Computed values

We ran DFT-PBE on CsSb2Se6 [Fd-3m] (on the lattice of CsW2Se6) and found that its mean distance to the nearest neighbour is 2.781 Å and its mean distance from the Sb site to its 6 nearest neighbours is 2.663 Å. We ran DFT (r2SCAN) on Os3LuB2 [P6/mmm] and found that its volume is 13 Å³ per atom. Experimentally, Os3LuB2 (P6/mmm) has a volume of 13.16 Å³/atom (diffraction). We ran DFT-PBEsol on Ni4GeSi3 [P2_1] (-4.5% biaxial strain in the (001) plane) and found that its lattice constant a is 4.970 Å, its lattice constant b is 5.344 Å, its lattice constant c is 7.115 Å, its density is 6.882 g/cm³, its mean distance to the nearest neighbour is 2.269 Å and its shortest distance from Si to its first shell of neighbours is 2.249 Å. When Sn2TeO5 [C2/c] is calculated with DFT-PBE, the hole mass (harmonic mean over directions) is 0.962 m_e. We ran DFT-PBEsol on MnP-type FeAs [Pnma] (+0.75% biaxial strain in the (100) plane) and found that its magnetic moment is 0.0 μB per atom. We ran DFT-PBEsol on BaTiO3 [Amm2] and found that its lowest optical phonon at the zone centre (negative if imaginary) is -78.39 cm⁻¹, its mean electronic relative permittivity is 6.027 and its long-wavelength refractive index (mean over directions) is 2.455. Measurements on it find a refractive index of 2.395 (orthorhombic, at 589 nm, least principal value). Measurements on BaTiO3 (tetragonal perovskite, P4mm) find an electronic permittivity of 5.3 (single crystal, ellipsometry). We ran PBE+D3(BJ) on w-BN [P6_3mc] (+0.5% uniaxial strain along [0001]) and found that its volume is 6 Å³ per atom. Experimentally, unstrained BN (F-43m) has a volume of 5.91 Å³/atom (diffraction). When In3GaP4 [Cm] (-1.5% biaxial strain in the (001) plane) is calculated with DFT (LDA) (remark: doubtful: the gap is so narrow that the bands may be inverted), the electron effective mass is 0.04 electron masses.